{"compound": "HgIn₂SnAs₄", "space_group": "I4̄2m, No. 121", "method": "r2SCAN+rVV10", "volume [Å³ per atom]": 28.1}
{"compound": "Sc₂SnSiSe₆", "space_group": "P1̄, No. 2", "method": "r2SCAN+rVV10", "theoretical band gap [eV]": 0.83}
{"compound": "Nb₂SeS₂", "space_group": "P1, No. 1", "method": "r2SCAN+rVV10", "volume [Å³ per atom]": 19.1}
{"compound": "TaN", "space_group": "P-6m2", "system": "along: 0 0 1", "method": "r²SCAN", "ideal tensile strength along c [GPa]": 105.0, "tensile strain at the peak stress [%]": 21}
{"compound": "Mo(NH₃)F₆", "space_group": "Cm, No. 8", "method": "HSE", "theoretical band gap [eV]": 4.56}
{"compound": "CuScZrS₄", "space_group": "Imma, No. 74", "system": "reaction: anode_Li", "method": "the RPA on a reaction (on r2SCAN's orbitals)", "mean voltage with Li down to 0.05 V by the RPA [V]": 0.98}
{"compound": "NbNiSi", "space_group": "P-62m", "system": "(20-21) surface, no spin", "method": "r²SCAN", "work function [eV]": 4.37}
{"compound": "Cs₂CuGaI₆", "space_group": "Imm2, No. 44", "method": "r2SCAN+rVV10", "density [g/cm³]": 4.66, "energy above competing phases [meV/atom]": 44, "cohesive energy [eV/atom]": 2.73}
{"compound": "Cr₆Ga₂GeCN₂", "space_group": "Cmcm, No. 63", "method": "r²SCAN", "formation energy [eV per atom]": -0.31}
{"compound": "Ge₂MoN₄", "space_group": "P6₃/mmc, No. 194", "method": "r²SCAN", "volume [Å³ per atom]": 11.5}
{"compound": "Al₂GeSb₂", "space_group": "P2₁, No. 4", "method": "r2SCAN+rVV10", "density [g/cm³]": 4.41, "energy above competing phases [meV/atom]": 47, "cohesive energy [eV/atom]": 3.57}
{"compound": "TiWC₂", "space_group": "P6₃/mmc, No. 194", "method": "r²SCAN", "density [g/cm³]": 10.50, "energy above competing phases [meV/atom]": 9, "cohesive energy [eV/atom]": 7.57, "states at Fermi level [per eV per atom]": 0.09}
{"compound": "CuMg₂NiO₄", "space_group": "Imma, No. 74", "method": "HSE", "volume [Å³ per atom]": 9.3}
{"compound": "CaMnTiN₃", "space_group": "Pmmn, No. 59", "method": "r²SCAN", "formation energy [eV per atom]": -1.29}
{"compound": "SnMo2O6", "space_group": "Pmn21", "method": "r2SCAN+U+rVV10", "volume [Å³ per atom]": 11.7}
{"compound": "MgMoN2", "space_group": "R3m", "lab value": "MgMoN2 (P63/mmc): volume = 9.68 Å³/atom (298 K, diffraction)", "method": "r²SCAN", "volume [Å³ per atom]": 9.7}
{"compound": "(C₂N₂)(Cl₂)", "space_group": "R3̄m, No. 166", "method": "HSE06+D3", "theoretical band gap [eV]": 4.75}
{"compound": "CoScVS₄", "space_group": "C2/m, No. 12", "method": "r2SCAN+rVV10", "density [g/cm³]": 3.84, "energy above competing phases [meV/atom]": 230, "cohesive energy [eV/atom]": 4.94, "states at Fermi level [per eV per atom]": 0.21}
{"compound": "A-site-ordered perovskite BiCu₃Fe₄O₁₂", "method": "r2SCAN+U", "theoretical least direct gap [eV]": 1.05, "theoretical band gap with spin-orbit coupling [eV]": 1.03}
{"compound": "Zn₃HfS₅", "space_group": "P3m1, No. 156", "method": "r2SCAN+rVV10", "formation energy [eV per atom]": -1.09}
{"compound": "YMoSe₃", "space_group": "P1̄, No. 2", "method": "r2SCAN+rVV10", "formation energy [eV per atom]": -1.28}
{"compound": "LaFe₂Si₂", "space_group": "I4/mmm, No. 139", "method": "GGA-PBEsol", "density [g/cm³]": 6.48, "energy above competing phases [meV/atom]": -38, "states at Fermi level [per eV per atom]": 0.59}
{"compound": "AgMo₃O₆(PO₄)₂", "space_group": "P2₁/m, No. 11", "method": "derived from the RPA on the spins' coupling (on r2SCAN+U's orbitals)", "remark": "too small to rank the orders", "lead of the best antiparallel order over parallel spins by the RPA [meV per magnetic atom]": 1}
{"compound": "CaTi₂C₁₄S₄", "space_group": "P1̄, No. 2", "method": "r²SCAN", "volume [Å³ per atom]": 13.3}
{"compound": "HfO₂", "space_group": "P2₁/m, No. 11", "lab value": "HfO2 (monoclinic, P21/c): formation enthalpy = -1144.7 kJ/mol (298 K)", "method": "r²SCAN", "formation energy [eV per atom]": -3.77}
{"compound": "scheelite-type TbVO₄", "system": "treated as non-magnetic", "lab value": "TbVO4 (I41/amd): volume = 13.44 Å³/atom (diffraction)", "method": "r²SCAN", "volume [Å³ per atom]": 11.9}
{"compound": "Ca₃Co₅AlSi₆", "space_group": "Pmm2, No. 25", "method": "r²SCAN", "formation energy [eV per atom]": -0.48}
{"compound": "PbSn2", "space_group": "C2/m", "system": "(21-1) surface", "method": "r²SCAN", "surface energy [J/m²]": 0.54}
{"compound": "CuGe2O5", "space_group": "Pnnm", "method": "r²SCAN", "density [g/cm³]": 4.92, "energy above competing phases [meV/atom]": 130, "cohesive energy [eV/atom]": 4.66}
{"compound": "antifluorite Rb₂O", "lab value": "volume = 25.52 Å³/atom (diffraction)", "method": "r²SCAN", "volume [Å³ per atom]": 25.6}
{"compound": "Zn3GaN3", "space_group": "C2/c", "method": "r²SCAN", "theoretical least direct gap [eV]": 0.42}
{"compound": "Ag3PdGaO4", "space_group": "P21/m", "method": "r²SCAN", "formation energy [eV per atom]": -0.80}